Calculations on CaPtNpO6 (P-31c) with r²SCAN yield an electron density of states mass of 7.6 m_e, an effective density of conduction states at 300 K of 5.3e+20 per cm³, a distance to the next conduction band of its spin of 0.00 eV, a distance to the conduction bottom of the other spin of 0.09 eV, a hole mass of 2.7 m_e and a hole density of states mass of 3.1 m_e.
With r²SCAN+rVV10, we obtain for In6SnI8 (R-3) a mean Bader basin volume (In) of 31.4 Å³, a mean Bader basin volume (Sn) of 24.0 Å³ and a mean Bader basin volume (I) of 47.4 Å³.
Calculations on BaSrSeF2 (P4mm) with r²SCAN+rVV10 yield a volume of 26.1 Å³ per atom.
Calculations on Ba<sub>2</sub>Sn<sub>8</sub>Bi (P-1, #2) with r²SCAN yield an electrons per atom (filled shells, Ba 5p) of 6.0, a band centre from the Fermi level (filled shells, Ba 5p) of -13.98 eV, an electrons per atom (filled shells, Sn 5s) of 1.6, a band centre from the Fermi level (filled shells, Sn 5s) of -6.96 eV, an electrons per atom (filled shells, Sn 5p) of 2.7 and a band centre from the Fermi level (filled shells, Sn 5p) of -2.68 eV.
Calculations on HfAu6Zn6 (P6/mmm) with r²SCAN yield a volume of 16.1 Å³ per atom.
With r²SCAN, we obtain for Ba<sub>2</sub>Ir<sub>2</sub>Ge<sub>2</sub>B (C2/m, #12) a states at Fermi level with spin-orbit coupling of 0.32 per eV per atom.
Calculations on MgRh<sub>4</sub>Sn<sub>2</sub> (R-3m, #166) with r²SCAN yield a width of hyperbolic range of 0.00 eV and a mean interband ε2 from 800 to 2500 nm of 21.
With r²SCAN+rVV10, we obtain for Y4SiSb2 (I-42d) (remark: metallic, and in good metals electrons carry most of the heat) a bulk over shear modulus of 1.82, a longitudinal sound speed of 4.67 km/s, a transverse sound speed of 2.63 km/s, a mean sound speed of 2.93 km/s, a Debye temperature of 292 K and a minimum lattice thermal conductivity of 0.62 W/(m K).
Calculations on InGeF<sub>7</sub> (P2<sub>1</sub>, #4) with r²SCAN yield a bulk over shear modulus of 1.42, a longitudinal sound speed of 4.60 km/s, a transverse sound speed of 2.77 km/s, a mean sound speed of 3.07 km/s, a Debye temperature of 396 K and a minimum lattice thermal conductivity of 1.1 W/(m K).
With HSE, we obtain for Ba<sub>2</sub>InTaS<sub>6</sub> (P2<sub>1</sub>/c, #14) a calculated least direct gap of 1.86 eV, a calculated band gap with spin-orbit coupling of 1.61 eV and a calculated least direct gap with spin-orbit coupling of 1.80 eV.
Calculations on Sr2VO4 (P21/c) with r²SCAN+U yield a gap slope with pressure of 2.6 meV/GPa, a calculated gap slope with log volume of -0.22 eV, a calculated least direct gap slope with log volume of -0.41 eV, a log moment slope with log volume of 0.14 and a hydrostatic bulk modulus of 86.4 GPa. As measured, Sr2VO4 (I4/mmm) has a bulk modulus of 135 GPa (powder, Vinet fit).
With HSE, we obtain for Li<sub>2</sub>CePuS<sub>4</sub> (P2/m, #10) a calculated band gap of 1.99 eV.
Calculations on Mg<sub>2</sub>MnCo<sub>5</sub>B<sub>2</sub> (Pbam, #55) with r²SCAN yield a largest spin moment within a sphere of 3.33 μB, a mean spin splitting in the top 1 eV of filled states of 0.019 eV and a mean spin splitting in the bottom 1 eV of empty states of 0.039 eV.
Calculations on Ba<sub>5</sub>Ca<sub>4</sub> (I4/mmm, #139) with r²SCAN yield a site moments (Ca) of 0.04 μB.
Calculations on Ca2UF8 (I4/mmm) with HSE yield a calculated least direct gap of 3.46 eV.
Calculations on MnPt<sub>3</sub>Zn<sub>2</sub> (P4/mmm, #123) with r²SCAN yield a states at Fermi level with spin-orbit coupling of 0.24 per eV per atom and a cohesive energy with spin-orbit coupling of 4.25 eV/atom.
With r²SCAN+U+rVV10, we obtain for CdNi<sub>2</sub>Cl<sub>6</sub> (P-31m, #162) a calculated band gap of 3.40 eV.
Calculations on C3H8ON2 (Fdd2) with r²SCAN+rVV10 yield an electron density of states mass of 0.93 m_e, an effective density of conduction states at 300 K of 2.3e+19 per cm³, a distance to the next conduction band of 0.65 eV, a hole mass of 2.7 m_e, a hole density of states mass of 5.1 m_e and an effective density of valence states at 300 K of 2.9e+20 per cm³.
Calculations on Tl<sub>2</sub>BaNb<sub>2</sub>O<sub>7</sub> (C2/m, #12) with r²SCAN+rVV10 yield an electrons per atom (filled shells, Tl 6s) of 1.8, a band centre from the valence band top (filled shells, Tl 6s) of -3.19 eV, an electrons per atom (filled shells, Tl 6p) of 0.6, a band centre from the valence band top (filled shells, Tl 6p) of -3.41 eV, an electrons per atom (filled shells, Ba 5p) of 5.9 and a band centre from the valence band top (filled shells, Ba 5p) of -10.54 eV.
With r²SCAN, we obtain for TiMnCoSi (F-43m, #216) an elastic constant (C11) of 456 GPa, an elastic constant (C12) of 131 GPa and an elastic constant (C44) of 149 GPa.
Calculations on spherocobaltite (CoCO<sub>3</sub>) with r²SCAN+U shifted to the HSE06 gap yield an onset of direct absorption at 1 per μm of 4.85 eV, a calculated onset above band gap of 0.44 eV, an onset of direct absorption at 10 per μm of 5.64 eV, a direct absorption at 589 nm of 0.00 per μm and an efficiency of an ideal solar cell 0.5 μm thick by direct absorption of 0.0 %.
With r²SCAN, we obtain for NdCoSi<sub>2</sub> (Cmcm, #63) a colour CIELAB (L*) of 70, a colour CIELAB (a*) of 0.00, a colour CIELAB (b*) of 1 and a colour CIELAB (C*) of 1.
Calculations on Y<sub>4</sub>Ag<sub>3</sub>Zn (Pmm2, #25) with r²SCAN yield a field gradient Vzz (Zn) of 4.51 ×10²¹ V/m², a field gradient's asymmetry (Zn) of 0.13, a quadrupole coupling size (Zn) of 13.3 MHz and a highest NQR line (Zn) of 3.98 MHz.
With r²SCAN+U, we obtain for LiTiSi<sub>2</sub>O<sub>6</sub> (C2/c, #15) a Curie temperature of 2.4 K, a mean field temperature of 4.5 K, a Curie Weiss temperature of 4.5 K, a magnon bandwidth of 4.5 meV, a spin wave stiffness of 5.4 meV Å² and an exchange stiffness of 0.02 pJ/m.